Within PET-OMat-S (machine-learned potential), a neutral Zn interstitial in Cu3AsS4 (P-43m) (32-atom cell, from the pure elements) (remark: doubtful: a label or description may not fit the structure that was computed) is found to have an E_f of 0.22 eV.
the (101̄0) strontium telluride surface (P6₃/mmc, no. 194) (4.0 Å thin film) was studied in GGA-PBEsol, where its surface energy σ equals 0.44 J m⁻².
Within r2SCAN+SOC, mercury on the zinc site (HgZn) in Mg2 O3 Zn1 (P4₂/mmc, no. 131) (site fraction 1/8) is found to have a substitution energy E_sub of 2.92 eV.
Vanadium on the antimony site in famatinite-type Cu₃SbSe₄ (site fraction 1/4) was studied in r2SCAN meta-GGA, where its a equals 5.630 Å, its lattice constant c equals 11.17 Å, its average distance from the impurity site to the 4 nearest atoms equals 2.338 Å and its ΔV_atom/V_atom equals -2.310 %.
Ta substituting for V in 1T-VS2 (P-3m1) (1 in 9) was studied in DFT-LDA (remark: doubtful: it includes the strain energy of another functional's geometry), where its substitution energy E_sub equals -0.30 eV.
ordered GaP₀.₄Sb₀.₆ (Imm2, no. 44) was studied in HSE06 hybrid DFT, where its theoretical lowest direct band-gap energy E_dir equals 0.799 eV. As measured, GaP0.4Sb0.6 (alloy, zinc blende, F-43m) has a band gap of 1.04 eV (film, 300 K, spectroscopic ellipsometry).
A neutral vacancy on the selenium sublattice (VSe) (site 2 of 2) in As1 Cu5 Se6 (C2/m, no. 12) (36-atom supercell, elemental reference states) was studied in HSE06 hybrid DFT (remark: doubtful: it includes the strain energy of another functional's geometry), where its E_f equals 0.16 eV.
A neutral vacancy on the hafnium sublattice (VHf) (14-fold site) in Au1 Fe2 Hf5 (I4/mcm, no. 140) (supercell of 32 atoms) was studied in r2SCAN-L, where its N(E) within ~0.4 eV of E_F equals 0.865 states/eV per atom.